Calculated properties

With HSE06, we obtain for Hf3W5Se10Cl6F6 (Amm2) a calculated min. direct gap of 1.42 eV and a calculated electronic band gap Eg with SOC included of 0.89 eV.
With HSE06, we obtain for monoclinic K7Li5Ba5Zn6GeF36 (Cm, No. 8) a calculated min. direct gap of 5.45 eV.
With r²SCAN, we obtain for tetragonal CaTiN2 (P4/nmm, No. 129) a calculated min. direct gap of 1.18 eV.
Calculations on calcium ferrite-type MgAl2O4 (Pnma) with HSE06 yield a calculated min. direct gap of 7.24 eV.
Calculations on rhombohedral TiVO3 (R-3, No. 148) with r²SCAN+U yield a calculated min. direct gap of 1.24 eV.
With HSE06, we obtain for marcasite FeS2 (Pnnm) a calculated min. direct gap of 2.90 eV.
With HSE06, we obtain for cubic K2SiF6 (Fm-3m, No. 225) a calculated min. direct gap of 9.92 eV. As measured, it has an optical gap of 9.6 eV (powder, 7.3 K, exciton peak in synchrotron VUV luminescence excitation spectrum).
With r²SCAN+rVV10, we obtain for monoclinic NpTe3 (P2_1/m, No. 11) a calculated min. direct gap of 0.27 eV.